Computed values

Fe3PdN in Pm-3m, #221 / rVV10 / V/N: 11.7 Å³ per atom
Sc4Rh4TeS3 in P-43m, #215 / r2SCAN+D3(BJ)-ATM / V/N: 17.9 Å³ per atom
Sc2In2AlN5 in C2/m / DFT (r2SCAN) / V/N: 11.3 Å³ per atom
orthorhombic BaSi2 in Pnma, #62, +0.8% biaxial strain in the (010) plane / DFT (r2SCAN) / V/N: 29.8 Å³ per atom; vs experiment: unstrained BaSi2 (Pnma): volume = 29.03 Å³/atom (diffraction)
Ga4Al2Sb3P3 in P3m1, #156 / PET-OMAD-S (machine-learned potential) / V/N: 24.3 Å³ per atom
SrCaPt3Zn in R3m, #160 / PET-OMAD-S (machine-learned potential) / V/N: 18.7 Å³ per atom
RhCu2Al4 in Cmmm, #65 / DFT (r2SCAN) / V/N: 14.2 Å³ per atom
ScAl2Ga2N5 in R3m, #160 / DFT (PBEsol) / V/N: 11.6 Å³ per atom
HfZrCdAg in P4mm, #99 / optB86b-vdW / V/N: 20.5 Å³ per atom
alpha-ZrSi in Pnma, #62 / r2SCAN+SOC / V/N: 17.7 Å³ per atom; vs experiment: volume = 17.41 Å³/atom (diffraction)
KLiSnS2 in C2/m, #12 / DFT (r2SCAN) / V/N: 26.8 Å³ per atom
Ca2BiSb2 in Immm, #71, -2.4% biaxial strain in the (100) plane / rMS-RPBEl / V/N: 30.5 Å³ per atom
ZrGeO4 in Cmmm, #65 / SG4 / V/N: 11.1 Å³ per atom; vs experiment: ZrGeO4 (I41/a): volume = 10.41 Å³/atom (diffraction)
Mg2BrI3 in Pm, #6 / r2SCAN+D3(BJ)-ATM / V/N: 33.0 Å³ per atom
Sc2Ag2AlGa in Amm2, #38 / DFT (PBEsol) / V/N: 18.1 Å³ per atom
Sr7MgSi4 in P-43m, #215 / PET-OMat-S (machine-learned potential) / V/N: 35.1 Å³ per atom
Ga4AlP4Sb in Imm2, #44, -2% biaxial strain in the (001) plane / DFT (r2SCAN) / V/N: 21.3 Å³ per atom
LuAg2In in I4/mmm, #139 / hybrid DFT (HSE06) / V/N: 20.6 Å³ per atom
Rb2NaTcO4 in I-4 / DFT (PBEsol) / V/N: 18.1 Å³ per atom
Cs2HgSnS4 in C2 / PET-OMat-S (machine-learned potential) / V/N: 34.2 Å³ per atom
SrZrBi2O8 in C2/m, #12 / hybrid DFT (HSE06) / V/N: 14.3 Å³ per atom
Hf3NbCN3 in Amm2, #38 / r2SCAN+D3(BJ)-ATM / V/N: 11.5 Å³ per atom
In4N2PAs in I-4, -1.5% biaxial strain in the (001) plane / optB88-vdW / V/N: 20.9 Å³ per atom
SbGa3N3As in P3m1 / SevenNet-l3i5 (machine-learned potential) (remark: doubtful: it relaxed to a cell whose proportions differ from the given one's by over 8%) / V/N: 17.8 Å³ per atom